Computed values

We ran DFT (r2SCAN) on Ti3VC2N2 in I4/mmm and found that its volume is 9.5 Å³/atom.

We ran DFT (PBE) on CoZnGa2 in P42/mnm and found that its volume is 15.7 Å³/atom.

When hexagonal Rh3YB2 in P6/mmm, #191 is calculated with DFT (PBE), the volume is 13.3 Å³/atom.

When tetragonal Ba2IBrF2 in P4/nmm, #129 is calculated with DFT (r2SCAN), the volume is 27.6 Å³/atom.

When rhombohedral RuFe2CoO6 in R3, #146 is calculated with r2SCAN+U, the volume is 10.3 Å³/atom.

When rhombohedral Sn3Au2Sb in R-3, #148 is calculated with DFT (r2SCAN), the volume is 25.1 Å³/atom.

When tetragonal GaZnSc2 in P4/mmm, #123 is calculated with DFT (r2SCAN), the volume is 18.5 Å³/atom.

We ran r2SCAN+D4 on 3R-NbSe2 in R3m, #160 and found that its volume is 22.8 Å³/atom. In the lab, it shows a volume of 21.62 Å³/atom (diffraction).

When monoclinic Y2Lu3Tl5O10 in C2/m, #12 is calculated with HSE06+D3, the volume is 16.4 Å³/atom.

When LiEuF3 in Pnma is calculated with r2SCAN+rVV10, the volume is 11.4 Å³/atom.

When cubic FeVSb in F-43m, #216 is calculated with DFT (PBE), the volume is 16.2 Å³/atom.

When Ag2MnTe2 in Ibam is calculated with r2SCAN+rVV10, the volume is 23.3 Å³/atom.